Calculations on monoclinic Rh-Co-Ni-Al compound RhCo3Ni2Al6 (space group #12) with CHGNet 0.3.0 (machine-learned potential) yield an atomic volume of 12.1 Å3/atom.
With r2SCAN+D3(BJ), we obtain for orthorhombic titanium dichloride (TiCl2) (space group #42) an atomic volume of 19.1 Å3/atom.
Calculations on monoclinic Mn-Re-Fe-Al compound MnReFe4Al6 (space group #12) with PET-OMat-S (machine-learned potential) yield an atomic volume of 12.6 Å3/atom.
With GGA-PBEsol, we obtain for orthorhombic Ca4BiAsO (space group #63) an atomic volume of 24.1 Å3/atom.
Calculations on hexagonal Ta-Fe-Al compound Ta6FeAl2 (space group #189) with GGA-PBEsol yield an atomic volume of 16.5 Å3/atom.
With r²SCAN, we obtain for orthorhombic ZnInNO (space group #29) an atomic volume of 13.7 Å3/atom.
With rMS-RPBEl, we obtain for tetragonal Fe2SiGe (space group #123) an atomic volume of 11.0 Å3/atom.
Calculations on rhombohedral CoRh3Te4Br4 (space group #160) with rVV10 yield an atomic volume of 25.6 Å3/atom.
Calculations on cubic Ti-Mn-Ir-Zn compound TiMnIrZn (space group #216) with r²SCAN yield an atomic volume of 14.4 Å3/atom.
Calculations on La2Pd4Zn3Hg (space group C222) with BEEF-vdW yield an atomic volume of 21.2 Å3/atom.
With r²SCAN, we obtain for tetragonal cadmium selenide (CdSe) (space group #136) an atomic volume of 30.3 Å3/atom. Experimentally, CdSe (P63mc) has a volume of 28.05 Å³/atom (diffraction).
Calculations on triclinic RbSb2Se4 (space group #2) with PET-OMat-S (machine-learned potential) yield an atomic volume of 32.3 Å3/atom.
Calculations on tetragonal strontium rhodium cobalt arsenide SrRhCoAs2 (space group #119) with PET-OMat-S (machine-learned potential) yield an atomic volume of 19.4 Å3/atom.
Calculations on monoclinic HgZn4Se3Te2 (space group #5) with Stillinger-Weber (force field) yield an atomic volume of 26.0 Å3/atom.
With SevenNet-l3i5 (machine-learned potential), we obtain for monoclinic Pd-Ni compound Pd3Ni2 (space group #15) an atomic volume of 13.8 Å3/atom.
Calculations on monoclinic Cu2Al2STe3 (space group #5) with DFT-LDA yield an atomic volume of 23.8 Å3/atom.
Calculations on monoclinic CsVP2S7 (space group #5) with HSE yield an atomic volume of 26.9 Å3/atom. Experimentally, it has a volume of 24.78 Å³/atom (293 K, diffraction).
With MACE-MPA-0 (machine-learned potential), we obtain for trigonal Fe-Rh-Cu compound Fe2Rh3Cu (space group #164) an atomic volume of 13.5 Å3/atom.
Calculations on Rb2CdSnCl6 (space group R-3) with rVV10 yield an atomic volume of 30.4 Å3/atom.
With PET-MAD-S 1.6 (machine-learned potential), we obtain for trigonal Ti-Nb-Ru-Al compound Ti2NbRu6Al3 (space group #164) an atomic volume of 14.1 Å3/atom.
With BEEF-vdW, we obtain for monoclinic Sr-La-Ag-Zn compound Sr3LaAg2Zn2 (space group #8) an atomic volume of 31.7 Å3/atom.
With rev-vdW-DF2, we obtain for triclinic NbSn2PtTe2Se6 (space group #2) an atomic volume of 25.9 Å3/atom.
Calculations on orthorhombic Lu-Pd-Cu compound Lu2PdCu (space group #26) with GGA-PBEsol yield an atomic volume of 19.8 Å3/atom.
Calculations on orthorhombic Na2CdBrCl3 (space group #38) with DFT-LDA yield an atomic volume of 23.6 Å3/atom.
Calculations on Sn2SiGeN4 (space group Cm) with r2SCAN+D3(BJ) yield an atomic volume of 13.1 Å3/atom.
Calculations on monoclinic H2Al2TeSeO10 (space group #5) with GGA-PBEsol yield an atomic volume of 11.0 Å3/atom.
With r²SCAN, we obtain for Cs3KAu4 (space group Im-3m) an atomic volume of 37.3 Å3/atom.
With GGA-PBEsol, we obtain for W2Mo3 (space group I4/mmm) an atomic volume of 15.5 Å3/atom.
With MACE-MPA-0+D3(BJ) (machine-learned potential), we obtain for monoclinic LiH4PCO3 (space group #14) an atomic volume of 10.2 Å3/atom. In the lab, it shows a volume of 9.95 Å³/atom (85 K, diffraction).
With vdW-DF3-opt2, we obtain for cubic titanium rhodium arsenide TiRhAs (space group #216) an atomic volume of 16.8 Å3/atom. Experiment gives TiRhAs (Pnma) a volume of 14.88 Å³/atom (diffraction).
With r²SCAN, we obtain for Ti6Ni7 (space group R-3m) an atomic volume of 13.0 Å3/atom.
With BLYP+D3, we obtain for orthorhombic magnesium cadmium zinc oxide MgCd2ZnO4 (space group #65) an atomic volume of 12.5 Å3/atom.